Task: estimate the PET-OMAD-S (machine-learned potential) result for Sr<sub>3</sub>Hf<sub>3</sub>Al<sub>16</sub> [C2/m].
Answer: volume 20.1 Å³/atom

Q: What does revPBE give for ordered Hf<sub>0.5</sub>Ti<sub>0.5</sub>Si<sub>2</sub> [Amm2]?
A: The volume is 15.7 Å³/atom.

Task: estimate the PET-OMat-S (machine-learned potential) result for AgAu<sub>2</sub>N [P4/mmm] (under biaxial strain of -1% in the (001) plane).
Answer: volume 20.1 Å³/atom

Q: What does optB88-vdW give for CuSn<sub>2</sub>ZnO<sub>4</sub> [P4mm]?
A: The volume is 17.2 Å³/atom.

Q: What does LDA give for ZrTiGeSi3 [C2] (+2% biaxial strain in the (001) plane)?
A: The volume is 15.7 Å³/atom.

Q: What does PET-OMat-S (machine-learned potential) give for PbGe<sub>9</sub> [Imm2]?
A: The volume is 25.7 Å³/atom.

Task: estimate the GFN1-xTB (tight binding) result for Chevrel-phase Mo<sub>6</sub>SnS<sub>8</sub>.
Answer: volume 18.7 Å³/atom
As measured, it has a volume of 18.54 Å³/atom (diffraction).

Q: What does SevenNet-l3i5 (machine-learned potential) give for Mg3Zn2S3Se2 [R3m]?
A: The volume is 23.4 Å³/atom.

Task: estimate the SevenNet-0 (machine-learned potential) result for MgMn<sub>3</sub>S<sub>4</sub> [P-4m2].
Answer: volume 22.5 Å³/atom

Q: What does PBE give for CuInSn<sub>2</sub>P<sub>4</sub> [I-4]?
A: The volume is 24.4 Å³/atom.

Q: What does PET-OMAD-S (machine-learned potential) give for RuVO<sub>4</sub> [P2<sub>1</sub>/c]?
A: The volume is 9.1 Å³/atom.

Task: estimate the PBEsol result for Nb2RuFe [P4/mmm].
Answer: volume 14.8 Å³/atom

Q: What does r2SCAN give for 10H-ZnS [P63mc]?
A: The volume is 19.6 Å³/atom.
In the lab, it shows a volume of 19.76 Å³/atom (10-layer polytype, diffraction).

Task: estimate the PBE result for pyrochlore Bi2Sn2O7 [Fd-3m] (-2% uniaxial strain along [001]).
Answer: volume 14.0 Å³/atom

Task: estimate the rigid-ion Morse (force field) result for ordered Zr<sub>0.5</sub>Ti<sub>0.5</sub>O<sub>2</sub> [Pmn2<sub>1</sub>].
Answer: volume 19.3 Å³/atom

Task: estimate the rigid-ion Morse (force field) result for MgZn<sub>2</sub>O<sub>3</sub> [Cm] (ordered Cm structure with 44% unlike-atom pairs).
Answer: volume 11.8 Å³/atom